monoclinic wolframite-type copper tungstate (P2/c) by PBEsol (remark: not the ground state) -> largest spin moment on one atom 0.618 μB [experiment: CuWO4 (P-1): ordered moment = 0.67 μB (for Cu)]
BaCoF₆ (R-3m) by r2SCAN -> largest spin moment on one atom 3.474 μB
CsErS2 (R-3m), +1.2% biaxial strain in the (0001) plane by LDA+U -> largest spin moment on one atom 2.912 μB
MgMnSe₂ (Cm) by DD-r2SCANH (remark: not the ground state) -> largest spin moment on one atom 4.589 μB
VGaF₃ (Pm-3m) by HSE06 (remark: doubtful: the result may have an error that comes from the set-up or the analysis) -> largest spin moment on one atom 2.422 μB
Sr₂Co₃O₅ (Immm) by HISS (remark: doubtful: it relaxed to a cell whose proportions differ from the given one's by over 8%) -> largest spin moment on one atom 2.635 μB
In₂MnZnF₆ (Fm-3m), +1% biaxial strain parallel to (110) by r2SCAN -> largest spin moment on one atom 4.432 μB, energy relative to the unstrained cell 0.865 meV/atom, mean in-plane stress, positive in tension 0.953 GPa
BaSrLaRuO₆ (R3), +3% uniaxial strain parallel to [11-20] by rev-vdW-DF2 (remark: not the ground state) -> largest spin moment on one atom 1.946 μB
ZrVBr₆ (P-31m), at a pressure of 1.5 GPa by HISS -> largest spin moment on one atom 2.604 μB
BaFeTeO₆ (P312) by PBEsol -> largest spin moment on one atom 1.631 μB
MoVS₂Se₂ (P3m1), at a pressure of 4 GPa by HSE06+D3(BJ) -> largest spin moment on one atom 1.022 μB
Fr₂MoCuI₆ (Fm-3m) by r2SCAN+rVV10 (remark: not the ground state) -> largest spin moment on one atom 2.573 μB
Mn2VO4 (C2/m) by rMS-RPBEl (remark: not the ground state) -> largest spin moment on one atom 4.304 μB
LiRuF6 (P312) by vdW-DF-C09 -> largest spin moment on one atom 1.962 μB
Cs₂MnF₅ (P4/mmm) by PBEsol -> largest spin moment on one atom 3.283 μB
AsCrF₆ (R-3) by TM -> largest spin moment on one atom 2.795 μB
ZnMn₄S₂Te₃ (R3m), using the ZnCd₄S₂Te₃ cell parameters by HSE06 -> largest spin moment on one atom 4.707 μB
Mn₂RuC₆As₆ (P-31m) by WC -> largest spin moment on one atom 4.074 μB
LaNiO₄ (P-1), +2% uniaxial strain parallel to [001] by r2SCAN -> largest spin moment on one atom 0.803 μB, energy relative to the unstrained cell 1.938 meV/atom, uniaxial stress, positive in tension 2.557 GPa
manganese metagermanate ilmenite by PBEsol+SOC -> largest spin moment on one atom 4.388 μB, largest orbital moment on one atom, in size 0.001 μB [experiment: ordered moment = 4.6 μB (for Mn, 4.2 K, time-of-flight neutron powder diffraction)]
CuFe₂IO₆ (R3) by r2SCAN+rVV10 -> largest spin moment on one atom 3.850 μB
Fr₂MoAuI₆ (Fm-3m) by HSE06 -> largest spin moment on one atom 2.627 μB
perovskite gadolinium scandate, +2% uniaxial strain parallel to [100] by HSE06 -> largest spin moment on one atom 6.931 μB, energy relative to the unstrained cell 3.823 meV/atom, uniaxial stress, positive in tension 4.913 GPa
Ba₂SrRuO₆ (I4/m), -1% biaxial strain parallel to (001) by HSE06 (remark: not the ground state) -> largest spin moment on one atom 1.168 μB, energy relative to the unstrained cell 2.033 meV/atom, mean in-plane stress, positive in tension -2.128 GPa